{"compound": "gamma-LiAlO₂", "system": "-0.8% biaxial strain in the (001) plane", "method": "PBEsol", "hole mass (harmonic mean over directions) [m_e]": 2.474, "energy relative to the unstrained cell [meV/atom]": 0.747, "mean in-plane stress, positive in tension [GPa]": -1.165}
{"compound": "Si₂P₂O", "space_group": "Cmc2₁", "system": "+2% biaxial strain in the (001) plane", "method": "PBE", "electron effective mass [m_e]": 0.49}
{"compound": "GaBNAs", "space_group": "P3m1", "system": "on the lattice of GaBNP", "method": "LDA", "density of states within about 0.2 eV of the Fermi level [states/eV per atom]": 0.249, "mean Fermi velocity [10⁵ m/s]": 9.831}
{"compound": "TiTaSiGe", "space_group": "Pmmm", "system": "-2% biaxial strain in the (001) plane", "method": "PET-OMat-S (machine-learned potential)", "energy relative to the unstrained cell [meV/atom]": 6.723, "mean in-plane stress, positive in tension [GPa]": -3.488}
{"compound": "PdIr", "space_group": "R-3m", "method": "r²SCAN", "density of states within about 0.2 eV of the Fermi level [states/eV per atom]": 1.202, "mean Fermi velocity [10⁵ m/s]": 4.123}
{"compound": "cubic TiO₂", "space_group": "Fm3̄m", "experimental value": "TiO2 (anatase, I41/amd): hole mass 0.8 m_e (298 K)", "method": "SCAN", "hole mass (harmonic mean over directions) [m_e]": 0.568}
{"compound": "zinc blende GaSb", "system": "+1% uniaxial strain along [110]", "method": "LDA", "volume [Å³/atom]": 27.7}
{"compound": "Cs₂SnI₆ double perovskite", "system": "-0.5% biaxial strain in the (110) plane", "method": "MACE-MPA-0 (machine-learned potential)", "remark": "without LO-TO splitting", "highest zone-center phonon [cm-1]": 149}
{"compound": "MnCo₂", "space_group": "P3̄m1", "system": "at 2.5 GPa", "method": "PW91", "lowest optical phonon at the zone centre (negative if imaginary) [cm⁻¹]": 137.6}
{"compound": "GaB₂N₂As", "space_group": "P3m1", "system": "at 10 GPa", "method": "r²SCAN", "density of states within about 0.2 eV of the Fermi level [states/eV per atom]": 0.018}
{"compound": "Ag2LiCl2Br", "space_group": "P3m1", "system": "+3% biaxial strain in the (0001) plane", "method": "GLLB-SC", "calculated smallest direct gap [eV]": 3.619}
{"compound": "AuMn", "space_group": "Pm3̄m", "method": "BLYP", "remark": "not the ground state", "volume [Å³/atom]": 17.4}
{"compound": "B2 NiZn", "system": "-2.4% uniaxial strain along [001]", "experimental value": "unstrained NiZn (Pm-3m): volume 12.30 Å³/atom (diffraction)", "method": "PBEsol", "volume [Å³/atom]": 11.5}
{"compound": "rock salt AgCl", "system": "+3% biaxial strain in the (110) plane, other dimensions held", "method": "PBEsol", "mean distance to the nearest neighbour [Å]": 2.764, "shortest distance from Ag to its first shell of neighbours [Å]": 2.764, "longest distance from Ag to its first shell of neighbours [Å]": 2.804}
{"compound": "Ga2O3", "space_group": "R-3c", "system": "on the lattice of Sc2O3", "experimental value": "unstrained Ga2O3 (β, monoclinic, C2/m): smallest direct gap 4.76 eV", "method": "HSE06", "calculated smallest direct gap [eV]": 2.474}
{"compound": "Pb2SnTiO6", "space_group": "P4mm", "method": "HSE06", "calculated band gap [eV]": 3.50}
{"compound": "3C-SiC", "space_group": "F-43m", "system": "+2% uniaxial strain along [110]", "experimental value": "unstrained SiC (3C, zincblende, F-43m): band gap 2.4 eV (298 K)", "method": "GW (G₀W₀@PBE)", "calculated band gap [eV]": 2.02}
{"compound": "Mo₆PbSe₄S₄", "space_group": "P1̄", "method": "r²SCAN", "remark": "doubtful: the average over energy may be far from the value at the Fermi level itself, and can even change the other way", "density of states within about 0.4 eV of the Fermi level [states/eV per atom]": 0.445}
{"compound": "wurtzite MgSe", "space_group": "P6₃mc", "system": "+4.5% biaxial strain in the (11-20) plane, other dimensions held", "method": "PBEsol", "mean distance to the nearest neighbour [Å]": 2.636, "shortest distance from Se to its first shell of neighbours [Å]": 2.636, "longest distance from Se to its first shell of neighbours [Å]": 2.663}
{"compound": "Pt₄AgAuIn₂", "space_group": "P4/mmm", "method": "LDA", "formation energy [eV/atom]": -0.34}
{"compound": "CrGaS₂Cl₂", "space_group": "Pmm2", "system": "on the lattice of CrGaS2Br2", "method": "HSEsol", "calculated band gap [eV]": 1.53}
{"compound": "HfNb₂MoN₄", "space_group": "P2/m", "system": "+2% biaxial strain in the (001) plane", "method": "PBEsol", "lattice constant a [Å]": 5.138, "lattice constant b [Å]": 2.984, "lattice constant c [Å]": 5.724, "density [g/cm³]": 9.771, "mean distance to the nearest neighbour [Å]": 2.224, "shortest distance from Nb to its first shell of neighbours [Å]": 2.226}
{"compound": "BiSbSe₃", "system": "two-dimensional crystal", "method": "PBE", "electron effective mass [m_e]": 0.11}
{"compound": "Ba₂AgSi₃", "space_group": "Fddd", "system": "+2.4% uniaxial strain along [001], other dimensions held", "method": "PBE", "mean distance to the nearest neighbour [Å]": 2.789, "shortest distance from Ba to its first shell of neighbours [Å]": 3.419, "longest distance from Ba to its first shell of neighbours [Å]": 3.669}